Crystal & Space group & Case & Theory & Remark & Volume [Å^3/atom] & lab value \\
\hline
Ba2Cu2BiSb & P-4m2 & - & r²SCAN+SOC & - & 30.1 & - \\
β-Y$_2$NCl$_3$ & C2/m, no. 12 & uniaxial strain ∥ [010]: -1.2% & PBEsol & - & 22.1 & unstrained Y2NCl3 (C2/m): volume = 21.86 Å³/atom (diffraction) \\
CuPd5 & R32 & - & r²SCAN & - & 14.6 & - \\
trigonal RbCoGaF$_6$ & P$\bar{3}$1c, no. 163 & - & MACE-MPA-0 (machine-learned potential) & - & 17.3 & - \\
Ti3Ru & Fm-3m & at 10 GPa & PBEsol & - & 14.2 & - \\
hexagonal TlLuTe$_2$ & P6$_3$/mmc, no. 194 & - & BEEF-vdW & - & 35.4 & - \\
monoclinic FeTa$_2$TeS$_5$ & Cm, no. 8 & - & r²SCAN+rVV10 & - & 20.6 & - \\
C4H12AuN2O6 & C2/c & - & rVV10 & - & 8.7 & - \\
C22H16N2 & P21/c & - & rVV10 & - & 9.8 & volume = 10.29 Å³/atom (120 K, diffraction) \\
tetragonal CoRu$_2$Cu & P4/mmm, no. 123 & - & PBEsol & - & 12.1 & - \\
tetragonal Nb$_2$TaVSn$_4$Sb$_4$ & I4mm, no. 107 & - & PBEsol & - & 21.0 & - \\
monoclinic C$_6$H$_3$Cl$_3$ & C2/c, no. 15 & ε$_{biax}$ = -1.6% in the (001) plane & PET-OMat-S+D3(BJ) (machine-learned potential) & - & 14.3 & - \\
HgZn7S6Se2 & P3m1 & - & PET-OMat-S (machine-learned potential) & - & 21.8 & - \\
tetragonal SrTe$_3$ & P$\bar{4}$2$_1$m, no. 113 & at 0.5 gigapascals & LDA & - & 30.1 & - \\
orthorhombic Nb$_2$Ni & Cmmm, no. 65 & Cmmm configuration & SevenNet-l3i5 (machine-learned potential) & doubtful: it relaxed to a cell whose proportions differ from the given one's by over 8% & 16.2 & - \\
monoclinic In$_8$Al$_2$P$_8$BiSb & Pm, no. 6 & - & PET-MAD-S 1.6 (machine-learned potential) & - & 26.6 & - \\